First-principles data

According to r2SCAN+rVV10, K10Cd4Si4S17 (R3c) has a formation energy per atom of -1.2 eV atom⁻¹. At the r²SCAN level, CuGe3Si (R-3m) shows a formation energy per atom of 0.0 eV atom⁻¹. At the HSE level, CsMg5Ge2Sb (P42/mnm) shows a formation energy per atom of -0.3 eV atom⁻¹. According to r²SCAN, MgCu2-type YFe2 has a formation energy per atom of 0.0 eV atom⁻¹. At the r2SCAN+rVV10 level, InGaAs2 (Pna21) shows a formation energy per atom of -0.4 eV atom⁻¹. At the r²SCAN level, Li4CuGa2 (R-3m) shows a formation energy per atom of -0.2 eV atom⁻¹. At the r²SCAN level, KNaAu2O4 (C2/m) shows a formation energy per atom of -0.9 eV atom⁻¹. At the r²SCAN level, NaVO3 (R3c) shows a formation energy per atom of -2.5 eV atom⁻¹. Measurements on NaVO3 (C2/c) find a formation enthalpy of -1148 kJ/mol, or -2.379 eV/atom (298 K, Barin's thermochemical tables). At the r²SCAN level, Al5Nb3O12 (P-3c1) shows a formation energy per atom of -3.0 eV atom⁻¹. At the r²SCAN level, AgTaO3 (R-3c) shows a formation energy per atom of -2.2 eV atom⁻¹. At the HSE level, Ti5WO13 (P-1) shows a formation energy per atom of -2.9 eV atom⁻¹. According to r²SCAN, SrLaAsS (F-43m) has a formation energy per atom of -2.1 eV atom⁻¹. At the r2SCAN+U level, LiCu2VO4 (I-42m) shows a formation energy per atom of -1.7 eV atom⁻¹. At the r²SCAN level, Pb2TiO4 (P42/mbc) shows a formation energy per atom of -2.2 eV atom⁻¹. According to vdW-DF-cx, TiSe2S (P21/m) has a formation energy per atom of -0.9 eV atom⁻¹. According to GGA-PBEsol, Li3PtGe2 (I41/amd) has a formation energy per atom of -0.6 eV atom⁻¹. According to r2SCAN+U, Hg2Ni3O8 (C2/m) has a formation energy per atom of -0.6 eV atom⁻¹. According to GGA-PBEsol, Lu2BC2 (I4/mmm) has a formation energy per atom of -0.5 eV atom⁻¹. At the r2SCAN+rVV10 level, TlSbTe2 (P21/c) shows a formation energy per atom of -0.2 eV atom⁻¹. At the r²SCAN level, Tl2CuZnScSe4 (R3m) shows a formation energy per atom of -0.9 eV atom⁻¹. According to r²SCAN, Ag2Au3 (P4/m) has a formation energy per atom of -0.1 eV atom⁻¹. At the HSE level, MgTi10WO24 (Immm) shows a formation energy per atom of -3.0 eV atom⁻¹. According to HSE06+D3, LuIrSe2S (Pnma) has a formation energy per atom of -1.3 eV atom⁻¹. At the r²SCAN level, Be2AlVO6 (C2) shows a formation energy per atom of -2.8 eV atom⁻¹. According to r²SCAN, SrTa2Si4O14 (Amm2) has a formation energy per atom of -3.1 eV atom⁻¹. At the rev-vdW-DF2 level, Lu2TiS5 (C2/m) shows a formation energy per atom of -1.8 eV atom⁻¹. At the r2SCAN+rVV10 level, La3Pb (Pm-3m) shows a formation energy per atom of -0.5 eV atom⁻¹. At the r²SCAN level, KAu2Zn2 (I4/mmm) shows a formation energy per atom of -0.3 eV atom⁻¹. According to r²SCAN, BeScAlTiO6 (P212121) has a formation energy per atom of -3.4 eV atom⁻¹. According to r²SCAN, Al3Si9O3N13 (Pm) has a formation energy per atom of -1.6 eV atom⁻¹. At the r²SCAN level, NaLuF4 (Pnma) shows a formation energy per atom of -3.9 eV atom⁻¹. According to r²SCAN, Sr3Sc2Ir2O12 (P42/n) has a formation energy per atom of -2.4 eV atom⁻¹.